PET-OMat-S (machine-learned potential) gives rhombohedral CaAg4Sb2 (R-3m) a lowest zone-center optical phonon frequency (negative if imaginary) of 46.81 cm⁻¹.

r²SCAN gives VNi (Cmmm) (on the lattice of VRh) (remark: without LO-TO splitting) a top zone-centre optical mode of 247 cm⁻¹.

GGA-PBEsol gives tetragonal InLi2Pt (P4/mmm) (using the PtAu2In cell parameters) a bulk resistivity at room temperature of 14.7 μΩ-cm.

As measured, unstrained SiO2 (P41212) has a volume of 14.36 Å³/atom (301 K, diffraction). non-SCC DFTB (tight binding) predicts that α-cristobalite SiO2 (P41212) (under uniaxial strain of +2% in the [001] direction) has a volume of 13.9 Å³/atom.

r²SCAN gives Pd5Pb (C2/m) an enthalpy of formation of -0.22 eV/atom.

r2SCAN+SOC gives orthorhombic WSc2N4 (Fddd) a volume of 12.9 Å³/atom.

LDA+U predicts that hexagonal TaLiO2 (P63/mmc) (remark: doubtful) has an electron effective mass of 2.22 mₑ.

optPBE-vdW gives tetragonal RbCs3S2 (P-4m2) an electron effective mass of 0.34 mₑ.

HSE gives monoclinic Mg2As2S4BrCl (Cm) a volume of 22.7 Å³/atom.

GGA-PBEsol gives orthorhombic AlInBSb3 (Pmn21) a Voigt–Reuss–Hill shear modulus of 32.09 GPa, a VRH-averaged elastic modulus E of 80.94 GPa, a Poisson's ratio (Voigt–Reuss–Hill average) of 0.261, an estimated Vickers hardness (empirical correlation) of 4.846 GPa, a polycrystalline P-wave velocity of 4.274 km/s and a polycrystalline transverse sound velocity of 2.430 km/s.

SCAN+rVV10 gives NbS2 (P63/mmc) a density of electronic states g(E) within roughly 0.4 eV on either side of the Fermi level of 0.577 states/eV per atom.

GGA-PBEsol predicts that tetragonal AlMoNbTi3 (I4/mmm) has a compression modulus of 142 GPa.

WC predicts that orthorhombic InAl2Ag3Zr6 (Cmmm) (remark: doubtful: it includes the strain energy of another functional's geometry) has an enthalpy of formation of -0.27 eV/atom.

DD-r2SCANH+SOC gives orthorhombic AuLuSrS3 (Cmcm) a theoretical band gap of 2.95 eV.

r²SCAN gives monoclinic Zn2Mg2Se3Te (C2) a lowest zone-center optical phonon frequency (negative if imaginary) of 70.05 cm⁻¹, an orientationally averaged electronic relative permittivity εr,∞ of 5.485 and an isotropically averaged refractive index n(λ → ∞) of 2.342.

GGA-PBEsol gives orthorhombic AuPtIrHf (Pmmm) a lowest zone-center optical phonon frequency (negative if imaginary) of 107.3 cm⁻¹.

r²SCAN gives orthorhombic AgO2 (Immm) a density ρ of 6.008 g/cc, an average distance from each atom to its closest neighbor of 1.724 Å, a unit-cell edge length a of 3.953 Å, a unit-cell parameter b of 6.079 Å, a lattice parameter c of 6.434 Å and a mean distance d_avg of the 8 nearest atoms from the Ag site of 2.448 Å.

DFT-LDA predicts that Ba2SbBr (P4/mmm) (on the lattice of Sr2SbBr) has a theoretical band gap of 0.00 eV.

HSE gives orthorhombic PtGe2 (Pnnm) (under uniaxial strain of +3.6% in the [001] direction) a lowest zone-center optical phonon frequency (negative if imaginary) of 75.38 cm⁻¹.

vdW-DF-cx gives tetragonal TiCl4 (I-42m) (remark: without LO-TO splitting) a top zone-centre optical mode of 484 cm⁻¹.

PET-OMat-S (machine-learned potential) gives orthorhombic ZnNiSc2Si2 (Pmm2) a compression modulus of 105 GPa.

r²SCAN predicts that Zr3IrAu2Zn3 (P-62m) has a phonon-limited in-plane resistivity ρab at 300 K of 90.26 μΩ-cm, a 300 K lattice-scattering resistivity along c of 28.30 μΩ-cm, an electron-phonon coupling parameter of 0.427 and an electronic mean free path at T = 300 K of 5.630 nm.

GGA-PBEsol predicts that monoclinic Hg7S2Se2Te3 (C2/m) has an enthalpy of formation of -0.08 eV/atom.

Experiment gives WS2 (P63/mmc) at ambient pressure a volume of 17.68 Å³/atom (diffraction). r2SCAN+D3(BJ) predicts that 2H-WS2 (P63/mmc) (at a pressure of 1.5 GPa) has a volume of 17.5 Å³/atom.